Compound  Space group  Case  lab value  Method  Remark  Result
MoSeTe  No. 186  -  -  DFT-LDA  -  theoretical direct band gap 1.291 eV
ZnBeO₂  No. 156  (0001)-plane biaxial strain: +1.5%, cell clamped out of plane  -  DFT (PBE)  -  strain energy per atom 3.704 meV per atom; mean biaxial stress (tension positive) 4.355 GPa
NiCoBr₄  -  2D sheet  -  LDA+U  -  E_vac − E_VBM 6.97 eV
ordered Hf₀.₅Zr₀.₅GeO₄  No. 82  -4.5% (001) biaxial strain  -  DFT (PBE)  -  length of lattice vector a 4.679 Å; c-axis lattice parameter 11.13 Å; theoretical density 7.399 g/cm^3; average nearest-neighbor distance ⟨dNN⟩ 1.812 Å; min. Zr–1NN distance 2.076 Å; distance from Zr to its farthest first-shell neighbor 2.328 Å
Ti3Co3Ge2Si  P-6  +2% biaxial strain in the (0001) plane, other dimensions held  -  SCAN  -  density of electronic states g(E) within roughly 0.2 eV on either side of the Fermi level 0.756 states/eV per atom
rock-salt lead selenide  No. 225  -  volume = 28.67 Å³/atom (298 K, diffraction)  optB88-vdW  -  volume per atom 31.0 Å³/atom
GaMg₂Li  No. 225  -  -  MACE-MPA-0 (machine-learned potential)  -  formation enthalpy -0.18 eV per atom
Zn₅CdO₆  No. 156  at 8 GPa  -  DFT (PBE)  -  volume per atom 12.4 Å³/atom
α-titanium nitride bromide  No. 59  -  -  LDA+U  doubtful  electron effective mass 0.42 m₀
bcc Fe  Im-3m  at 4 GPa  Fe (Im-3m) at ambient pressure: band gap = 0 eV (a metal, no gap)  RPBE  -  theoretical bandgap 0.00 eV
ferroelectric LiTaO3  R3c  -  volume = 10.57 Å³/atom (293 K, diffraction)  MACE-MPA-0 (machine-learned potential)  -  volume per atom 10.9 Å³/atom
Ta₅N₆  No. 193  [112̄0] axis strained uniaxially by -0.8%  unstrained Ta5N6 (P63/mcm): volume = 10.92 Å³/atom (diffraction)  PET-OMat-S (machine-learned potential)  -  volume per atom 11.1 Å³/atom
RhRu₂  No. 15  [001] axis strained uniaxially by +2.4%  -  PW91  -  density of electronic states g(E) within roughly 0.2 eV on either side of the Fermi level 0.899 states/eV per atom
ZrTi2GeO8  Cm  +4.5% shear strain between [100] and [010]  -  DFT (PBE)  -  theoretical bandgap 2.58 eV
cubic antiperovskite PbCa₃O  -  [110] axis strained uniaxially by +2%  unstrained PbCa3O (Pm-3m): volume = 22.77 Å³/atom (diffraction)  DFT (PBEsol)  -  volume per atom 22.4 Å³/atom
2H-Si₀.₅Ge₀.₅  -  -  -  DFT-LDA  -  bulk modulus 86 GPa